Simulation summary

## L12 Ni<sub>3</sub>Al
MACE-MPA-0 (machine-learned potential) results
volume: 11 Å³/atom

## hexagonal MgAu<sub>2</sub>Al [#194]
EAM (force field) results
volume: 19 Å³/atom

## cubic LiCu<sub>3</sub>O<sub>2</sub> [#224]
PBEsol results
volume: 10 Å³/atom

## trigonal Zr<sub>3</sub>CN<sub>2</sub> [#164], biaxially strained by +1% in the (0001) plane
PBEsol results
volume: 12 Å³/atom

## 1T-SnSSe, biaxially strained by +1.2% in the (0001) plane
PBEsol+D3(BJ) results
volume: 23 Å³/atom

## β-Cu2HgI4 [I-42m], -2.4% biaxial strain in the (100) plane
PBEsol results
volume: 31 Å³/atom
observed: unstrained Cu2HgI4 (I-42m): volume 32.45 Å³/atom (diffraction)

## hexagonal ordered LuIn<sub>0.5</sub>Ga<sub>0.5</sub>O<sub>3</sub> [#187]
PBEsol results
volume: 13 Å³/atom

## monoclinic MnSnN<sub>2</sub> [#12], biaxially strained by +1.6% in the (010) plane
MACE-MPA-0 (machine-learned potential) results
volume: 12 Å³/atom

## rhombohedral HfTi<sub>2</sub>Ta<sub>2</sub>N<sub>5</sub> [#160]
PBE results
volume: 11 Å³/atom

## tetragonal KTlTeCl<sub>6</sub> [#131], pressure: 3 GPa
PET-OMat-S (machine-learned potential) results
volume: 27 Å³/atom

## tetragonal ordered CuGa<sub>0.5</sub>In<sub>0.5</sub>Se<sub>2</sub> [#82], biaxially strained by +2.4% in the (001) plane
PBEsol results
volume: 23 Å³/atom

## CuAu-ordered In<sub>0.5</sub>Ga<sub>0.5</sub>Sb [#115]
PBE results
volume: 34 Å³/atom

## trigonal VSnS<sub>4</sub> [#156], biaxially strained by -0.75% in the (0001) plane
PET-OMat-S+D3(BJ) (machine-learned potential) results
volume: 20 Å³/atom

## orthorhombic IrAg [#65]
PBEsol results
volume: 15 Å³/atom

## rhombohedral ordered Sn<sub>0.2</sub>Si<sub>0.8</sub>C [#160], +1.5% [11-20] uniaxial strain
PBEsol results
volume: 12 Å³/atom

## LiRuGa2 [Fm-3m]
PW91 results
volume: 14 Å³/atom
observed: volume 14.03 Å³/atom (diffraction)

## monoclinic FePS<sub>3</sub> [#12]
rVV10 results
volume: 20 Å³/atom
observed: volume 19.57 Å³/atom (diffraction)

## CuAu-ordered GaAlAs2 [P-4m2]
MS2 results
volume: 23 Å³/atom

## Au [Fm-3m]
WC results
volume: 17 Å³/atom
observed: volume 16.96 Å³/atom (diffraction)

## tetragonal RhNiAs [#129]
PBE results
volume: 14 Å³/atom
observed: volume 13.05 Å³/atom (diffraction)

## monoclinic ordered HgS<sub>0.25</sub>Se<sub>0.25</sub>Te<sub>0.5</sub> [#8]
PBEsol results
volume: 31 Å³/atom

## Hg4Te3Se [P-43m], +0.8% uniaxial strain along [110]
Stillinger-Weber (force field) results
volume: 32 Å³/atom

## rhombohedral Ta<sub>3</sub>W<sub>2</sub>C<sub>5</sub> [#166]
PBEsol results
volume: 11 Å³/atom

## W4Se7S [Cm], -3% biaxial strain in the (001) plane
PBE+D3(BJ) results
volume: 19 Å³/atom